{"formula": "AsC2Sc4", "sg": "#63", "xc": "DFT-r2SCAN", "elongation of the equilibrium shape": 1.22, "flatness of the equilibrium shape": 1.02, "share of the equilibrium shape on its main form of face [%]": 57, "mean surface energy of the equilibrium shape [J/m²]": 1.29, "formation energy of a 5 nm particle [eV per atom]": -0.767, "sphericity of the equilibrium shape": 0.88}
{"formula": "Al2BaCu3", "sg": "#65", "xc": "DFT-r2SCAN", "mean energy of a set of vacancies [eV]": 0.87}
{"formula": "HfTa3C2", "sg": "P-3m1", "xc": "DFT-r2SCAN", "energy of formation [eV per atom]": -0.64}
{"formula": "Br7GaS", "sg": "#7", "xc": "DFT-r2SCAN", "density [g/cm³]": 3.51, "energy above competing phases [meV/atom]": -25, "cohesive energy [eV/atom]": 2.14}
{"formula": "zinc-blende CoO", "sg": "F-43m", "xc": "DFT-r2SCAN", "shear modulus [GPa]": 37, "Young's modulus [GPa]": 103, "expt.": "CoO (Fm-3m): Young's modulus = 191 GPa (polycrystal, 298 K); CoO (rock salt, Fm-3m): shear modulus = 69.5 GPa (single crystal, 295 K, Hill average from single-crystal constants, ultrasonic pulse)"}
{"formula": "MnSb2Se4", "sg": "#12", "xc": "r2SCAN+rVV10", "volume [Å³ per atom]": 26.1}
{"formula": "Ag2CdSiTeSe3", "sg": "Cm", "case": "interstitial Al", "xc": "a hydrogen-like model (on r2SCAN+rVV10's band mass)", "remark": "a hydrogen-like estimate", "defect's donor level, below the conduction-band bottom [eV]": 0.02}
{"formula": "Cd4HgS5", "sg": "#82", "xc": "HSE06+D3", "net moment [μB per atom]": 0.00}
{"formula": "Mg2ReIr4B2As", "sg": "P4/mbm", "xc": "DFT-r2SCAN", "energy of formation [eV per atom]": -0.33}
{"formula": "CdCu2S3SeTi", "sg": "#8", "xc": "DFT-r2SCAN", "theoretical least direct gap [eV]": 0.95}
{"formula": "CSc3Si", "sg": "#221", "xc": "DFT-r2SCAN", "surface energy of the lowest termination of the easiest face [J/m²]": 1.10, "work function of the lowest termination of the easiest face [eV]": 3.02}
{"formula": "Cu11LiO16P4", "sg": "#8", "xc": "r2SCANh", "theoretical band gap [eV]": 1.49}
{"formula": "BSi3Zr5", "sg": "#193", "xc": "DFT-r2SCAN", "energy of formation [eV per atom]": -0.87}
{"formula": "(11-23)-oriented Al2Co15Pr2 surface", "sg": "#166", "xc": "DFT-r2SCAN", "surface energy [J/m²]": 1.83}
{"formula": "Na3VO4 (sodium orthovanadate)", "sg": "#31", "xc": "DFT-HSE06", "theoretical band gap [eV]": 5.76}
{"formula": "Cd8Zn23CoTe32", "sg": "P-42m", "xc": "DFT-PBEsol", "density [g/cm³]": 5.80, "energy above competing phases [meV/atom]": 29}
{"formula": "MnO56Pt15Sc16", "sg": "#166", "xc": "DFT-r2SCAN", "energy of formation [eV per atom]": -2.19}
{"formula": "(20-1)-oriented MoSb4Zr surface", "sg": "#8", "xc": "RPBE", "adsorption energy of H by RPBE [eV]": -0.063, "adsorption energy of CO by RPBE [eV]": -1.01, "adsorption energy of H less that of CO by RPBE [eV]": 0.95}
{"formula": "(10-1)-oriented AsP4Y surface", "sg": "#11", "xc": "the study of adsorption in HSE06+D4 (starting from r2SCAN+rVV10's structures)", "adsorption energy of S by HSE06+D4 [eV]": -0.48}
{"formula": "(130)-oriented Li12Na3O16RbSi4 surface", "sg": "#87", "xc": "DFT-r2SCAN", "surface energy [J/m²]": 1.00}
{"formula": "InMg2N4P", "sg": "#31", "xc": "DFT-HSE06", "energy of formation [eV per atom]": -0.74}
{"formula": "AlGa3P4", "sg": "#121", "xc": "TASK", "theoretical excess of the least direct gap over the band gap in TASK [eV]": 0.12}
{"formula": "(001)-oriented AuInTe2 surface", "sg": "#121", "xc": "r2SCAN+rVV10", "surface energy [J/m²]": 0.20}
{"formula": "KCrO2 (potassium chromite)", "sg": "#194", "xc": "r2SCAN+U", "volume [Å³ per atom]": 12.0, "expt.": "KCrO2 (R-3m): volume = 11.97 Å³/atom (diffraction)"}
{"formula": "Al15MnO32Sn8", "sg": "#1", "xc": "DFT-HSE06", "theoretical band gap [eV]": 2.51}
{"formula": "(301)-oriented CsNa16Rb7Sb8Se32 surface", "sg": "#121", "xc": "DFT-r2SCAN", "remark": "perhaps lowered by a distortion", "surface energy [J/m²]": 0.30}
{"formula": "InPd3Ti", "sg": "#123", "xc": "DFT-r2SCAN", "shear modulus [GPa]": 39, "Young's modulus [GPa]": 109}
{"formula": "(201)-oriented AlPtSc surface", "sg": "#62", "xc": "DFT-r2SCAN", "work function [eV]": 3.79}
{"formula": "AgCuHgSe4Sn", "sg": "#82", "case": "elements: metals", "xc": "r2SCAN+rVV10", "energy of the cheapest swap of two unlike atoms [eV]": 0.11}
{"formula": "(001)-oriented GdHfRh2 surface", "sg": "#123", "xc": "DFT-r2SCAN", "work function [eV]": 2.27}
{"formula": "(10-10)-oriented CSc2Sn surface", "sg": "#194", "xc": "RPBE", "adsorption energy of whole N2 in RPBE [eV]": -0.23}
{"formula": "PbS (lead sulfide)", "sg": "#63", "case": "interstitial oxygen atom (O_i)", "xc": "the study of a defect (r2SCAN+rVV10, against HSE06's band edges)", "defect's formation energy in mid-gap, under the growth that favours it [eV]": 1.38, "interstitial's formation energy in mid-gap, from its element [eV]": -0.76}